Calculated properties

LAK gives Ni2GeO4 [Fd-3m] a magnetic moment of 0.56 μB per atom.
HSE06 predicts that InSiO$_{3}$ [P$\bar{3}$1m, #162] has an electron effective mass of 0.35 electron masses.
MACE-MPA-0 (machine-learned potential) predicts that Ag$_{2}$Cr$_{2}$SnS$_{6}$ [C2/m, #12] (C2/m order with 33% unlike pairs) (remark: doubtful: the cells may differ in a second way, such as a distortion that only some of them made, so their differences needn't come from the stated change) has an energy relative to the C2/m order with 67% unlike pairs of 2.064 meV/atom.
TPSS predicts that normal spinel Mg$_{2}$SnO$_{4}$ has a volume of 11.5 Å³ per atom.
rVV10 gives C5H8Cl8Ta2O5 [P21/c] (remark: doubtful) a hole mass (harmonic mean over directions) of 8.590 m_e.
As measured, Zr2Ga3 (Fdd2) has a volume of 17.85 Å³/atom (diffraction). SevenNet-0 (machine-learned potential) gives Zr$_{2}$Ga$_{3}$ [Cmcm, #63] a volume of 18.8 Å³ per atom.
PET-OMat-S (machine-learned potential) gives Mg3CdHfO6 [R3m] an elastic constant C44 of 29.49 GPa, a Poisson's ratio (Hill average) of 0.337, a longitudinal speed of sound in a polycrystal of 5.772 km/s, a transverse speed of sound in a polycrystal of 2.862 km/s and an elastic Debye temperature of 401.1 K.
HSEsol predicts that Zr$_{3}$Si$_{5}$C$_{8}$ [P3m1, #156] has a calculated band gap of 1.36 eV.
HSE06 predicts that BaNiO3 [P63mc, #186] (+2.25% biaxial strain in (0001), no Poisson relaxation) has a calculated band gap of 3.15 eV.
optPBE-vdW gives CoAlSi [Pnma, #62] a density of states within about 0.4 eV of the Fermi level of 0.462 states/eV per atom.
HSE06 gives Co$_{2}$O$_{3}$ [Ia$\bar{3}$, #206] a calculated smallest direct gap of 2.920 eV.
r²SCAN predicts that Al2B2PAs3 [Cm] has a volume of 17.5 Å³ per atom.
PET-MAD-S 1.6 (machine-learned potential) predicts that IrHgS$_{4}$ [P2/m, #10] has a volume of 19.8 Å³ per atom.
PBEsol+U+SOC predicts that Eu2CuH6 [P-3m1] has a magnetic moment of 1.52 μB per atom.
WC predicts that TiCrAlC [P$\bar{3}$m1, #164] has a density of states within about 0.2 eV of the Fermi level of 0.469 states/eV per atom.
SCAN+rVV10 predicts that Mn$_{2}$AgAl$_{3}$ [P4/mmm, #123] (-4.5% uniaxial strain along [001]) has a density of states within about 0.2 eV of the Fermi level of 0.485 states/eV per atom, a spin polarisation near the Fermi level of -8.32 % and a largest spin moment on one atom of 2.628 μB.
PBEsol predicts that YTiAu6 [P1] (P1 order with 67% unlike pairs) has a volume of 17.8 Å³ per atom.
GFN1-xTB (tight binding) predicts that SnGe$_{3}$ [P3m1, #156] has a volume of 26.3 Å³ per atom.
MS1 predicts that Zn2SnSe4 [I-42m] has a calculated band gap of 1.42 eV.
evGW0@r2SCAN predicts that BiMoN$_{3}$ [Ama2, #40] has an onset of strong absorption (10 per μm) of 1.966 eV, a reflectance at 589 nm of 38.47 %, a refractive index at 589 nm of 4.043, an extinction coefficient at 589 nm of 0.922, a refractive index at 193 nm of 2.128 and an extinction coefficient at 193 nm of 1.910.
HISS+SOC gives CoAgBi$_{6}$ [R$\bar{3}$, #148] (on the lattice of CoAgSn6) a density of states within about 0.2 eV of the Fermi level of 0.470 states/eV per atom.
HSE06 gives Al$_{6}$N$_{2}$P$_{3}$As [P3m1, #156] (at 2 GPa) a calculated band gap of 0.19 eV.
PBEsol predicts that Co4Ag3Al [Cm] has a magnetic moment of 0.69 μB per atom.
PBEsol predicts that Ag2Sb2SeS5 [Cm] has a density of states within about 0.2 eV of the Fermi level of 0.476 states/eV per atom.
r²SCAN predicts that Cr$_{2}$TaZrC$_{4}$ [P2/m, #10] (remark: not the ground state) has a magnetic moment of 0.55 μB per atom.
r²SCAN predicts that WNb$_{2}$Mo$_{4}$ [R3m, #160] has a formation energy of 0.35 eV per atom.
HSE06 predicts that GaNbO$_{4}$ [C2/m, #12] (+1.5% uniaxial strain along [100]) has a longest distance from O to its first shell of neighbours of 2.198 Å and a mean transverse strain of -0.475 %.
Experiment gives unstrained Al2SiO5 (kyanite, P-1) a refractive index of 1.71 (at 589 nm, single value listed). G0W0+BSE gives kyanite (Al$_{2}$SiO$_{5}$) [P$\bar{1}$, #2] (+3% uniaxial strain along [010], other dimensions held) a refractive index at 589 nm with excitons of 1.699.
Experimentally, CaB6 (Pm-3m) has a formation enthalpy of -28.6 kcal/mol, or -0.177 eV/atom (298 K). HSE06 predicts that CaB$_{6}$ [Pm$\bar{3}$m, #221] has a formation energy of -0.43 eV per atom.
LDA predicts that Al$_{8}$P$_{5}$As$_{3}$ [Amm2, #38] has a calculated smallest direct gap of 1.331 eV.
LDA gives MnNiGa$_{4}$ [P4/mmm, #123] (on the lattice of MnNiSi4) a density of states within about 0.2 eV of the Fermi level of 0.457 states/eV per atom, a spin polarisation near the Fermi level of -20.59 % and a largest spin moment on one atom of 1.705 μB.
HSE06+D3 gives Bi$_{3}$SbSeTe$_{5}$ [R3m, #160] (at 2 GPa) a calculated smallest direct gap of 0.573 eV.